{"formula": "BaO6Cl2", "sg": "Fdd2", "case": "Se substituting for Cl, 1 in 8", "xc": "B3PW91", "calculated width of the largest electronic gap close to EF [eV]": 4.800, "calculated occupied-unoccupied gap [eV]": 2.643, "cell spin magnetic moment [μ_B]": 1, "largest local spin magnetic moment μ_spin [μ_B]": 0.219}
{"formula": "Ga3Al5P5As3", "sg": "Cm", "case": "neutral Ga vacancy (site 3 of 3), 32-atom cell", "xc": "PBEsol+D3(BJ)", "calculated width of the largest electronic gap close to EF [eV]": 0.839, "calculated occupied-unoccupied gap [eV]": 0.000}
{"formula": "Li₂HgBr₄", "sg": "I4̄2m, No. 121", "xc": "r2SCAN+D4", "calculated width of the largest electronic gap close to EF [eV]": 2.863, "calculated occupied-unoccupied gap [eV]": 2.863}
{"formula": "α-antimony tritelluride", "case": "Y substitutional on Sb (YSb), 1 out of 14", "xc": "rVV10", "calculated width of the largest electronic gap close to EF [eV]": 0.292, "calculated occupied-unoccupied gap [eV]": 0.292, "lab value": "undoped Sb2Te3 (rhombohedral, R-3m): band gap = 0.3 eV"}
{"formula": "Ba2Sc2O5", "sg": "Pbam", "xc": "r2SCANh", "calculated width of the largest electronic gap close to EF [eV]": 3.909, "calculated occupied-unoccupied gap [eV]": 3.909}
{"formula": "Zr2SeTe3", "case": "Sb substituting for Zr (next to 6 Te) in a sheet, 1 in 12", "xc": "HSE06", "calculated width of the largest electronic gap close to EF [eV]": 0.397, "calculated occupied-unoccupied gap [eV]": 0.000}
{"formula": "1T-hafnium(IV) sulfide", "case": "Ga substitutional on Hf (GaHf), 1 out of 9", "xc": "r2SCAN+D3(BJ)-ATM", "calculated width of the largest electronic gap close to EF [eV]": 0.987, "calculated occupied-unoccupied gap [eV]": 0.000, "lab value": "undoped HfS2 (P-3m1): band gap = 1.9 eV"}
{"formula": "MgZn₂O₃", "sg": "Pm, No. 6", "case": "Hg substitutional on Zn (HgZn) (site 4 of 4), 1 out of 16", "xc": "HSE06", "calculated width of the largest electronic gap close to EF [eV]": 2.717, "calculated occupied-unoccupied gap [eV]": 2.717, "lab value": "MgZn2O3 (alloy, P63mc): band gap = 3.99 eV (film, optical transmission)"}
{"formula": "HfGeO4", "sg": "I41/a", "case": "La substituting for Hf, 1 in 4", "xc": "HSEsol", "calculated width of the largest electronic gap close to EF [eV]": 4.917, "calculated occupied-unoccupied gap [eV]": 0.409, "cell spin magnetic moment [μ_B]": 1, "largest local spin magnetic moment μ_spin [μ_B]": 0.326}
{"formula": "ZrMo₂O₈ (zirconium(IV) molybdate)", "sg": "C2/m, No. 12", "xc": "HISS", "calculated width of the largest electronic gap close to EF [eV]": 4.992, "calculated occupied-unoccupied gap [eV]": 4.992}
{"formula": "Ge₇S₂Te₅", "sg": "Cm, No. 8", "case": "Se substitutional on Te (SeTe) (site 3 of 5), 1 out of 15", "xc": "r2SCAN0", "calculated width of the largest electronic gap close to EF [eV]": 1.159, "calculated occupied-unoccupied gap [eV]": 1.159}
{"formula": "Al₃BP₂As₂", "sg": "R3m, No. 160", "case": "neutral B-site vacancy (VB), 32-atom host supercell", "xc": "DD-r2SCANH", "calculated width of the largest electronic gap close to EF [eV]": 0.217, "calculated occupied-unoccupied gap [eV]": 0.000}